Computed values

At the r2SCAN+U level, CoF₆Fe [P1̄] shows a site magnetic moment (max.) of 4.08 μ_B, a saturation magnetic polarisation Js of 0.03 T and a lowest energy among non-FM spin configurations, referenced to FM of -112 meV per magnetic atom.
At the r2SCAN level, IO₆RuSr₂ [Pmn2₁] shows a site magnetic moment (max.) of 0.86 μ_B, a saturation magnetic polarisation Js of 0.00 T and a lowest energy among non-FM spin configurations, referenced to FM of -3 meV per magnetic atom.
At the r2SCAN level, stannite copper cobalt germanium sulfide shows a site magnetic moment (max.) of 2.25 μ_B, a saturation magnetic polarisation Js of 0.00 T and a lowest energy among non-FM spin configurations, referenced to FM of -28 meV per magnetic atom.
According to r2SCAN+rVV10, FeMgMnS₃ [P4/nmm] has a site magnetic moment (max.) of 4.30 μ_B, a saturation magnetic polarisation Js of 0.00 T, a Fermi-level spin polarization magnitude of 0.00 % and a lowest energy among non-FM spin configurations, referenced to FM of -136 meV per magnetic atom.
According to r2SCAN+U, O₂Ti₃ [C2/m] has a site magnetic moment (max.) of 0.97 μ_B and a saturation magnetic polarisation Js of 0.00 T.
According to r2SCAN+U, Fe₇O₈ [P1̄] has a site magnetic moment (max.) of 3.97 μ_B, a saturation magnetic polarisation Js of 0.29 T and a lowest energy among non-FM spin configurations, referenced to FM of -42 meV per magnetic atom.
At the r2SCAN level, Mo3Cr [Pm-3n] shows a site magnetic moment (max.) of 1.44 μ_B, a saturation magnetic polarisation Js of 0.00 T, a Fermi-level spin polarization magnitude of 0.00 % and a lowest energy among non-FM spin configurations, referenced to FM of -16.6 meV per magnetic atom.
At the r2SCAN+U level, h-indium manganite [P6₃cm] (remark: the magnetic order is undecided) shows a site magnetic moment (max.) of 3.27 μ_B, a saturation magnetic polarisation Js of 0.27 T and a lowest energy among non-FM spin configurations, referenced to FM of -39 meV per magnetic atom. In the lab, it shows an ordered moment of 3.25 μB (hexagonal manganite, for Mn, 1.5 K, neutron powder diffraction).
According to r2SCAN+U, LaNNi₂O₅ [P1̄] has a site magnetic moment (max.) of 1.67 μ_B, a saturation magnetic polarisation Js of 0.00 T and a lowest energy among non-FM spin configurations, referenced to FM of -69 meV per magnetic atom.
At the PBEsol level, AlCo₂Cu₂Y [Cmmm] (remark: the magnetic order is undecided) shows a site magnetic moment (max.) of 0.88 μ_B, a saturation magnetic polarisation Js of 0.00 T, a Fermi-level spin polarization magnitude of 0.00 % and a lowest energy among non-FM spin configurations, referenced to FM of -2 meV per magnetic atom.
According to r2SCAN+U, Mg5Mn3O8 [R-3m] has a site magnetic moment (max.) of 4.25 μ_B, a saturation magnetic polarisation Js of 0.00 T and a lowest energy among non-FM spin configurations, referenced to FM of -44 meV per magnetic atom.
At the r2SCAN level, Mo₂N₃Ni [P3̄1m] shows a site magnetic moment (max.) of 1.34 μ_B, a saturation magnetic polarisation Js of 0.11 T, a Fermi-level spin polarization magnitude of 85 % and a lowest energy among non-FM spin configurations, referenced to FM of -56 meV per magnetic atom.
According to r2SCAN+rVV10, IrO₆Sn₂ [Cmmm] (remark: the magnetic order is undecided) has a site magnetic moment (max.) of 0.34 μ_B, a saturation magnetic polarisation Js of 0.03 T, a Fermi-level spin polarization magnitude of 28 % and a lowest energy among non-FM spin configurations, referenced to FM of 0.0 meV per magnetic atom.
At the r2SCAN+U level, CaO₉V₄ [P4/n] (remark: the magnetic order is undecided) shows a site magnetic moment (max.) of 0.70 μ_B, a saturation magnetic polarisation Js of 0.00 T and a lowest energy among non-FM spin configurations, referenced to FM of -3 meV per magnetic atom.
According to r2SCAN+U, HfO₅V₂ [P2₁/c] has a site magnetic moment (max.) of 1.44 μ_B, a saturation magnetic polarisation Js of 0.00 T and a lowest energy among non-FM spin configurations, referenced to FM of -6 meV per magnetic atom.
According to r2SCAN, ZrFe3Co8Al4 [Pm-3m] has a site magnetic moment (max.) of 2.98 μ_B, a saturation magnetic polarisation Js of 0.98 T, a Fermi-level spin polarization magnitude of 100 % and a lowest energy among non-FM spin configurations, referenced to FM of 133 meV per magnetic atom.
At the r2SCAN level, Co₄Si₃ [R3c] shows a site magnetic moment (max.) of 1.27 μ_B, a saturation magnetic polarisation Js of 0.15 T and a Fermi-level spin polarization magnitude of 27 %.
According to r2SCAN+rVV10, BFeSe₃ [C2/m] has a site magnetic moment (max.) of 3.38 μ_B, a saturation magnetic polarisation Js of 0.00 T, a Fermi-level spin polarization magnitude of 0.00 % and a lowest energy among non-FM spin configurations, referenced to FM of -82 meV per magnetic atom.
At the r2SCAN+rVV10 level, pyrochlore Hg₂O₇Ru₂ shows a site magnetic moment (max.) of 1.29 μ_B, a saturation magnetic polarisation Js of 0.00 T and a lowest energy among non-FM spin configurations, referenced to FM of -121.3 meV per magnetic atom.
At the r2SCAN level, Y2HfSi [P4/nmm] (remark: the magnetic order is undecided) shows a site magnetic moment (max.) of 0.16 μ_B, a saturation magnetic polarisation Js of 0.00 T, a Fermi-level spin polarization magnitude of 0.00 % and a lowest energy among non-FM spin configurations, referenced to FM of -2 meV per magnetic atom.
At the r2SCAN level, lanthanum monofluoride [P4₂/mmc] shows a site magnetic moment (max.) of 0.05 μ_B, a saturation magnetic polarisation Js of 0.07 T and a Fermi-level spin polarization magnitude of 7 %.
According to r2SCAN, CoFeNb [Imma] has a site magnetic moment (max.) of 2.68 μ_B, a saturation magnetic polarisation Js of 1.26 T, a Fermi-level spin polarization magnitude of 8 % and a lowest energy among non-FM spin configurations, referenced to FM of 15.2 meV per magnetic atom.
At the r2SCAN+U level, MnO₆Y₃ [P1̄] (remark: the magnetic order is undecided) shows a site magnetic moment (max.) of 3.43 μ_B, a saturation magnetic polarisation Js of 0.34 T and a lowest energy among non-FM spin configurations, referenced to FM of 0.0 meV per magnetic atom.
According to r2SCAN+U, Mo₂O₆Ta [Pna2₁] has a site magnetic moment (max.) of 1.67 μ_B, a saturation magnetic polarisation Js of 0.00 T and a lowest energy among non-FM spin configurations, referenced to FM of -6 meV per magnetic atom.
At the r2SCAN level, In₂Sn₅V₃ [P4/mbm] shows a site magnetic moment (max.) of 2.33 μ_B, a saturation magnetic polarisation Js of 0.00 T and a Fermi-level spin polarization magnitude of 0.00 %.
At the r2SCAN level, Sc2Si [P4/mbm] shows a site magnetic moment (max.) of 0.43 μ_B, a saturation magnetic polarisation Js of 0.00 T, a Fermi-level spin polarization magnitude of 0.00 % and a lowest energy among non-FM spin configurations, referenced to FM of -9 meV per magnetic atom.
According to r2SCAN, Au₂MnZr [P4/nmm] has a site magnetic moment (max.) of 4.14 μ_B, a saturation magnetic polarisation Js of 0.00 T, a Fermi-level spin polarization magnitude of 0.00 % and a lowest energy among non-FM spin configurations, referenced to FM of -95 meV per magnetic atom.
According to r2SCAN, CoPd₅Te₄ [C2] has a site magnetic moment (max.) of 1.46 μ_B, a saturation magnetic polarisation Js of 0.00 T, a Fermi-level spin polarization magnitude of 0.00 % and a lowest energy among non-FM spin configurations, referenced to FM of -4 meV per magnetic atom.
At the PBEsol level, Co₅Ni₁₂Y₇ [P3̄m1] (remark: the magnetic order is undecided) shows a site magnetic moment (max.) of 1.37 μ_B, a saturation magnetic polarisation Js of 0.00 T, a Fermi-level spin polarization magnitude of 0.00 % and a lowest energy among non-FM spin configurations, referenced to FM of -1 meV per magnetic atom.
According to HSE06, LiMn2F9 [P321] has a site magnetic moment (max.) of 2.43 μ_B, a saturation magnetic polarisation Js of 0.00 T and a lowest energy among non-FM spin configurations, referenced to FM of -7 meV per magnetic atom.
According to r2SCAN+rVV10, AsFeNbNi [P2₁/m] (remark: the magnetic order is undecided) has a site magnetic moment (max.) of 2.89 μ_B, a saturation magnetic polarisation Js of 0.55 T, a Fermi-level spin polarization magnitude of 10 % and a lowest energy among non-FM spin configurations, referenced to FM of 0.0 meV per magnetic atom.
At the r2SCAN level, SnTi₂Zn₃ [P6̄2m] shows a site magnetic moment (max.) of 0.77 μ_B, a saturation magnetic polarisation Js of 0.23 T, a Fermi-level spin polarization magnitude of 62 % and a lowest energy among non-FM spin configurations, referenced to FM of 44 meV per magnetic atom.